At the DFT-LDA level, vacancy-compensated La-doped Pca2₁ ZrO₂, La on 6.25% of cation sites and vacancies on 1.56% of O sites ((001) layer biaxially strained by +3%, one Zr₃₀La₂O₆₃ quasirandom cell, no configurational averaging) (remark: not checked against measurements) shows an a-axis lattice constant of 5.396 Å, a lattice constant b of 5.193 Å and a c of 4.979 Å.
According to DFT (r2SCAN), tetragonal BaMg₄Si₃ (P4/mmm, tetragonal) has a cell parameter a of 4.607 Å and a lattice constant c of 8.597 Å. Experimentally, it has a = 4.612, c = 8.615 Å (293 K, diffraction).
According to DFT (PBEsol), GaN in the flat-layer P6_3/mmc-type hexagonal structure (planarity imposed), 33.3% of cation sites occupied by Sc (film constrained in plane to the (0001) net of the wurtzite phase, equibiaxial strain 0%, alloy modeled by one Ga₃₂Sc₁₆N₄₈ SQS) (remark: not checked against measurements) has an a-axis lattice constant of 3.299 Å and a c of 4.822 Å.
At the DFT (r2SCAN) level, D019 Al₃Y (P6₃/mmc, hexagonal) shows a cell parameter a of 6.2972 Å and a lattice constant c of 4.5712 Å. Measurements on it find a = 6.276, c = 4.582 Å.
According to DFT (PBEsol), rutile TiO2 with 2 Al for Ti and 1 O vacancy in 8 formula units (lowest arrangement found, (001) film at +1% biaxial strain, space group Cm, the ideal rutile cell's axes a ≤ b) (remark: not checked against measurements) has an a-axis lattice constant of 4.594 Å, a lattice parameter b of 4.594 Å, a lattice constant c of 2.930 Å, a V per formula unit of 30.90 Å3 and a largest cell-angle deviation Δθ_max from 90° of 1.9 deg.
At the DFT (r2SCAN) level, Y3PbC (Pm-3m) shows a cell parameter a of 4.908 Å.
At the r²SCAN+rVV10 level, TiO₂:Ca (rutile, 1 Ca_Ti + 1 V_O in 16 f.u.) (lowest arrangement found, stress-free, space group Fmm2, the ideal rutile cell's axes a ≤ b) (remark: not checked against measurements; the rutile cell can't hold a distortion that may lower it) shows an a-axis lattice constant of 4.611 Å, a lattice parameter b of 4.611 Å, a lattice constant c of 3.009 Å, a V per formula unit of 31.98 Å3 and a largest cell-angle deviation Δθ_max from 90° of 1.6 deg.
According to r²SCAN+rVV10, La,Nb-codoped polar orthorhombic HfO₂ (Pca2₁) with 6.25% La and 6.25% Nb on the cation sites ((001) layer biaxially strained by -2%, one Hf₂₈La₂Nb₂O₆₄ quasirandom cell, no configurational averaging) (remark: not checked against measurements) has an a-axis lattice constant of 5.152 Å, a lattice constant b of 4.957 Å and a c of 5.153 Å.